DFT results

At the PET-OMAD-S+D3(BJ) (machine-learned potential) level, LiGaCl4 (C2/m) shows an enthalpy of formation of -1.46 eV/atom.
At the rSCAN level, In10Sb3PAs6 (No. 1) (remark: doubtful: it includes the strain energy of another functional's geometry) shows an enthalpy of formation of -0.32 eV/atom.
According to LDA, Bi4Se5Te (No. 12) (remark: doubtful: it includes the strain energy of another functional's geometry) has an enthalpy of formation of -0.32 eV/atom.
At the PBEsol level, Sn4S5Te3 (No. 8) shows an enthalpy of formation of -0.28 eV/atom.
At the PBE+rVV10L level, a sheet of WReSe4 (Cm) (1 layer) (remark: doubtful: it includes the strain energy of another functional's geometry) shows an enthalpy of formation of -0.26 eV/atom.
According to r2SCAN, InAl (No. 6) has an enthalpy of formation of 0.17 eV/atom.
According to r2SCAN, Li2Pt (No. 191) (remark: doubtful: it includes the strain energy of another functional's geometry) has an enthalpy of formation of -0.54 eV/atom.
According to WC, KCuMnS2 (No. 119) (remark: doubtful: it includes the strain energy of another functional's geometry) has an enthalpy of formation of -0.79 eV/atom.
According to PBEsol, TiCo (No. 166) (remark: doubtful: it includes the strain energy of another functional's geometry) has an enthalpy of formation of -0.38 eV/atom. In experiments on TiCo (Pm-3m), the formation enthalpy is -82.6 kJ/mol, or -0.428 eV/atom (298 K, direct synthesis calorimetry).
According to RPBE, WC-type TaC (remark: doubtful: it includes the strain energy of another functional's geometry) has an enthalpy of formation of -0.22 eV/atom. When TaC (phase not stated) is measured, the formation enthalpy is -144.1 kJ/mol (single crystal, 298.15 K, extrapolated to x = 1 from TaC_x data, oxygen bomb calorimetry).
At the PET-OMAD-S (machine-learned potential) level, α-GeSe (remark: doubtful: it includes the strain energy of another functional's geometry) shows an enthalpy of formation of -0.22 eV/atom. In experiments on it, the formation enthalpy is -50.3 kJ/mol (298.15 K).
At the PET-MAD-S 1.6 (machine-learned potential) level, ZrSnSe4 (No. 74) shows an enthalpy of formation of -0.96 eV/atom.
At the PBEsol level, CrWCN (No. 25) shows an enthalpy of formation of -0.38 eV/atom.
At the PBEsol level, MgCdIn4O8 (F-43m) shows an enthalpy of formation of -1.74 eV/atom.
At the LDA+SOC level, a two-dimensional structure of GeSb2SeTe3 (No. 160) (thickness 1 layer) (remark: doubtful: it includes the strain energy of another functional's geometry) shows an enthalpy of formation of -0.08 eV/atom.
According to r2SCAN, rutile HfO2 has an enthalpy of formation of -3.89 eV/atom. Experiment gives HfO2 (phase not stated) a formation enthalpy of -1120 kJ/mol (298 K).